First-principles data

technetium fluoride (TcF4) (space group Fdd2) | DFT-r2SCAN | largest atomic magnetic moment 1.53 Bohr magnetons | saturation magnetization 0.00 T | energetic preference for ferromagnetism over the lowest-lying alternative ordering -33 meV per magnetic atom
BiNiO(BO3) (space group Pnma) | r²SCAN+U (remark: the magnetic order is undecided) | largest atomic magnetic moment 1.70 Bohr magnetons | saturation magnetization 0.00 T | energetic preference for ferromagnetism over the lowest-lying alternative ordering 0.0 meV per magnetic atom
K3Mo2O2Cl8 (space group Fmmm) | r²SCAN+U+rVV10 (remark: the magnetic order is undecided) | largest atomic magnetic moment 0.85 Bohr magnetons | saturation magnetization 0.00 T | absolute DOS spin polarization at EF 0.0 % | energetic preference for ferromagnetism over the lowest-lying alternative ordering -4 meV per magnetic atom
lithium iron oxide (Li4Fe3O8) (space group C2) | r²SCAN+U | largest atomic magnetic moment 3.85 Bohr magnetons | saturation magnetization 0.00 T
LiOsMoO6 (space group P42nm) | r²SCAN+U | largest atomic magnetic moment 1.03 Bohr magnetons | saturation magnetization 0.00 T | energetic preference for ferromagnetism over the lowest-lying alternative ordering -153 meV per magnetic atom
rubidium cobalt oxide (Rb2Co2O5) (space group Fdd2) | r²SCAN+U | largest atomic magnetic moment 2.79 Bohr magnetons | saturation magnetization 0.00 T | energetic preference for ferromagnetism over the lowest-lying alternative ordering -359 meV per magnetic atom
BaLa2CoS5 (space group I4/mcm) | DFT-PBE | largest atomic magnetic moment 2.01 Bohr magnetons | saturation magnetization 0.00 T | energetic preference for ferromagnetism over the lowest-lying alternative ordering -18 meV per magnetic atom
strontium manganese oxide (SrMn5O6) (space group P31m) | PBE+U | largest atomic magnetic moment 4.06 Bohr magnetons | saturation magnetization 0.00 T | energetic preference for ferromagnetism over the lowest-lying alternative ordering -84 meV per magnetic atom
CrFe5N2 (space group C2) | DFT-PBE | largest atomic magnetic moment 2.06 Bohr magnetons | saturation magnetization 1.29 T | absolute DOS spin polarization at EF 52 %
nickel manganese fluoride (NiMn2F6) (space group P4_2/mnm) | DFT-r2SCAN | largest atomic magnetic moment 4.20 Bohr magnetons | saturation magnetization 0.00 T | energetic preference for ferromagnetism over the lowest-lying alternative ordering -44.7 meV per magnetic atom
scandium uranium oxide (ScUO4) (space group I4_1/amd) | DFT-r2SCAN | largest atomic magnetic moment 0.93 Bohr magnetons | saturation magnetization 0.17 T | energetic preference for ferromagnetism over the lowest-lying alternative ordering 4 meV per magnetic atom
manganese iron gallium oxide (MnFeGaO4) (space group Imma) | r²SCAN+U | largest atomic magnetic moment 4.05 Bohr magnetons | saturation magnetization 0.00 T | energetic preference for ferromagnetism over the lowest-lying alternative ordering -249 meV per magnetic atom [observed: MnFeGaO4 (spinel, Fd-3m): saturation moment per atom = 0.0786 μB (slowly cooled)]
potassium barium vanadium arsenide (K3Ba3VAs4) (space group P6_3mc) | DFT-r2SCAN | largest atomic magnetic moment 1.82 Bohr magnetons | saturation magnetization 0.06 T | energetic preference for ferromagnetism over the lowest-lying alternative ordering 4 meV per magnetic atom
iron technetium fluoride (FeTcF6) (space group P-1) | r²SCAN+U | largest atomic magnetic moment 3.48 Bohr magnetons | saturation magnetization 0.11 T | energetic preference for ferromagnetism over the lowest-lying alternative ordering -29 meV per magnetic atom
cesium chromium fluoride (CsCrF3) (space group P4/mmm) | r²SCAN+U | largest atomic magnetic moment 3.20 Bohr magnetons | saturation magnetization 0.00 T | energetic preference for ferromagnetism over the lowest-lying alternative ordering -10 meV per magnetic atom
Mn5Se2S3 (space group R3m) | DFT-HSE06 | largest atomic magnetic moment 4.34 Bohr magnetons | saturation magnetization 0.00 T | energetic preference for ferromagnetism over the lowest-lying alternative ordering -105 meV per magnetic atom
yttrium manganese oxide (Y2Mn2O5) (space group C2/m) | r²SCAN+U | largest atomic magnetic moment 4.11 Bohr magnetons | saturation magnetization 0.00 T | energetic preference for ferromagnetism over the lowest-lying alternative ordering -18 meV per magnetic atom
strontium copper manganese oxide (Sr8Cu4Mn3O20) (space group P4/mmm) | r²SCAN+rVV10 (remark: the magnetic order is undecided) | largest atomic magnetic moment 2.61 Bohr magnetons | saturation magnetization 0.35 T | absolute DOS spin polarization at EF 13 % | energetic preference for ferromagnetism over the lowest-lying alternative ordering 8 meV per magnetic atom
Rb3NiO2(O2)2 (space group P-1) | r²SCAN+U | largest atomic magnetic moment 0.78 Bohr magnetons | saturation magnetization 0.00 T | energetic preference for ferromagnetism over the lowest-lying alternative ordering -4 meV per magnetic atom
rubidium titanium hydride (RbTiH4) (space group P4/mmm) | DFT-r2SCAN | largest atomic magnetic moment 0.60 Bohr magnetons | saturation magnetization 0.00 T | energetic preference for ferromagnetism over the lowest-lying alternative ordering -48 meV per magnetic atom
tetragonal Sr2CoOsO6 | DFT-r2SCAN | largest atomic magnetic moment 2.70 Bohr magnetons | saturation magnetization 0.00 T | absolute DOS spin polarization at EF 0.0 % | energetic preference for ferromagnetism over the lowest-lying alternative ordering -116 meV per magnetic atom
potassium iron sulfide (KFeS2) (space group C2/c) | r²SCAN+rVV10 | largest atomic magnetic moment 3.21 Bohr magnetons | saturation magnetization 0.00 T [observed: ordered moment = 2.43 μB (powder, for Fe, neutron diffraction)]
europium scandium rhenium hydride (EuScReH6) (space group F-43m) | DFT-r2SCAN | largest atomic magnetic moment 6.57 Bohr magnetons | saturation magnetization 0.91 T | absolute DOS spin polarization at EF 100 % | energetic preference for ferromagnetism over the lowest-lying alternative ordering 24 meV per magnetic atom
iron cobalt hydride (FeCo3H) (space group I4mm) | DFT-r2SCAN | largest atomic magnetic moment 2.73 Bohr magnetons | saturation magnetization 1.98 T | absolute DOS spin polarization at EF 66 % | energetic preference for ferromagnetism over the lowest-lying alternative ordering 176 meV per magnetic atom
intermetallic BaU2Au6 (space group P6/mmm) | DFT-PBE | largest atomic magnetic moment 2.15 Bohr magnetons | saturation magnetization 0.00 T | absolute DOS spin polarization at EF 0.0 % | energetic preference for ferromagnetism over the lowest-lying alternative ordering -6.9 meV per magnetic atom
thorium manganese cobalt germanide (ThMnCoGe2) (space group I-4m2) | DFT-r2SCAN | largest atomic magnetic moment 3.48 Bohr magnetons | saturation magnetization 0.62 T | absolute DOS spin polarization at EF 6 % | energetic preference for ferromagnetism over the lowest-lying alternative ordering 43.1 meV per magnetic atom
lithium nickel tin oxide (Li3Ni4SnO8) (space group C2/m) | DFT-r2SCAN | largest atomic magnetic moment 1.60 Bohr magnetons | saturation magnetization 0.24 T | absolute DOS spin polarization at EF 100 % | energetic preference for ferromagnetism over the lowest-lying alternative ordering -83 meV per magnetic atom
manganese chromium nitride (MnCrN2) (space group I-42d) | r²SCAN+rVV10 | largest atomic magnetic moment 3.26 Bohr magnetons | saturation magnetization 0.00 T | energetic preference for ferromagnetism over the lowest-lying alternative ordering -129 meV per magnetic atom
PrCrGe3 (space group P63/mmc) | DFT-PBE (remark: 4f moments left out) | largest atomic magnetic moment 1.55 Bohr magnetons | saturation magnetization 0.17 T | absolute DOS spin polarization at EF 45 % | energetic preference for ferromagnetism over the lowest-lying alternative ordering 14 meV per magnetic atom
manganese fluoride (Mn4F11) (space group P1) | r²SCAN+U+rVV10 (remark: the magnetic order is undecided) | largest atomic magnetic moment 4.10 Bohr magnetons | saturation magnetization 0.00 T | energetic preference for ferromagnetism over the lowest-lying alternative ordering -2 meV per magnetic atom
copper oxide (CuO) (space group I4/mmm) | DFT-PBE | largest atomic magnetic moment 0.35 Bohr magnetons | saturation magnetization 0.00 T | absolute DOS spin polarization at EF 0.0 % | energetic preference for ferromagnetism over the lowest-lying alternative ordering -11 meV per magnetic atom [observed: CuO (C2/c): ordered moment = 0.65 μB (for Cu)]
VO2(M1) | DFT-r2SCAN | largest atomic magnetic moment 0.86 Bohr magnetons | saturation magnetization 0.40 T | absolute DOS spin polarization at EF 100 % | energetic preference for ferromagnetism over the lowest-lying alternative ordering 49 meV per magnetic atom